Simulation summary

[LDA] AgRb₅Te₃ in P6̄2m: volume = 43.5 Å³ per atom
[PBE+D3(BJ)] Ga₅P₃As₂ in R3m, +1% strain along the [0001] axis, no transverse cell relaxation: calculated band gap = 1.18 eV; vs observed: unstrained GaAs0.4P0.6 (alloy, F-43m): band gap 2.1 eV (300 K)
[PET-MAD-S 1.6 (machine-learned potential)] TiGe₂O₆ in C2, uniaxially strained by -1.5% along [001]: volume = 15.1 Å³ per atom
[GFN1-xTB (tight binding)] TaSi₃CGe₃ in Cm (remark: without LO-TO splitting): highest zone-center phonon = 688 cm⁻¹
[PBE0] SnTi₂Pb₃O₉ in P4/mmm: calculated band gap = 3.66 eV
[GGA-PBE] ZnCdO₂ in Cm, uniaxially strained by +1% along [010]: volume = 14.4 Å³ per atom
[GGA-PBEsol] NiPtCoMn in Pmmm: mean distance to the nearest neighbour = 2.547 Å, lattice constant a = 3.587 Å, lattice constant b = 3.616 Å, lattice constant c = 3.678 Å, mean distance from the Mn site to its 12 nearest neighbours = 2.565 Å
[GGA-PBE] V₃Ca₂NaO₁₀ in P4/mmm (remark: doubtful: the gap is so narrow that the bands may be inverted): electron effective mass = 0.33 electron masses
[PET-OMat-S (machine-learned potential)] InMo₄Se₈ in F4̄3m: volume = 21.7 Å³ per atom
[EAM (force field)] AlCo in P2₁3, +1.5% equibiaxial strain in (111): volume = 11.2 Å³ per atom
[MACE-MPA-0 (machine-learned potential)] Nb₂TiNaO₆ in P4/mmm: volume = 12.9 Å³ per atom
[PET-MAD-S 1.6 (machine-learned potential)] SiSn in Fm-3m: volume = 22.6 Å³ per atom
[GGA-PBE] Ni₂GeSi in Pmn2₁, uniaxially strained by -2.4% along [100]: density of states within about 0.2 eV of the Fermi level = 0.329 states/eV per atom, energy relative to the unstrained cell = 1.694 meV/atom, uniaxial stress, positive in tension = -1.158 GPa
[PBE+D3(BJ)] PtSeTe in P3m1: elastic Debye temperature = 239.8 K
[PET-MAD-S 1.6 (machine-learned potential)] Si₂GeSn in R3m, uniaxially strained by +1.6% along [11̄00] (remark: without LO-TO splitting): highest zone-center phonon = 387 cm⁻¹
[revTPSS] cubic V₃Si, +0.5% equibiaxial strain in (111): density of states within about 0.2 eV of the Fermi level = 1.504 states/eV per atom
[GGA-PBE] NiAs-type TiAs in P6₃/mmc: lowest optical phonon at the zone centre (negative if imaginary) = 183.5 cm⁻¹
[HSE06] Hf₂SrBaO₆ in P4/mmm, in the BaSrTi₂O₆ lattice: calculated band gap = 5.41 eV
[PBE+D3(BJ)] ZnSnO2 in P4mm (remark: doubtful): electron effective mass = 0.32 electron masses
[PBEsol+D3(BJ)] Al₄SbAs₃ in P4̄3m: volume = 23.8 Å³ per atom
[PBE+D3(BJ)] SrSe in Fm3̄m, applied [001]–[110] shear of +3.6%: calculated smallest direct gap = 2.583 eV; vs observed: unstrained SrSe (NaCl type, Fm-3m): smallest direct gap 4.47 eV (single crystal, 2 K, direct gap at X point)
[GGA-PBE] Ni₇Co₂Fe₂Mn in Pmmm: magnetic moment = 1.35 μB per atom
[GGA-PBEsol] AlGa₂PAs₂ in P3m1, -1.5% equibiaxial strain in (112̄0): hole mass (harmonic mean over directions) = 0.156 m_e, energy relative to the unstrained cell = 4.986 meV/atom, mean in-plane stress, positive in tension = -2.464 GPa
[r²SCAN] Al2Cu in P-3m1, -1% biaxial strain in the (0001) plane: lowest optical phonon at the zone centre (negative if imaginary) = 162.4 cm⁻¹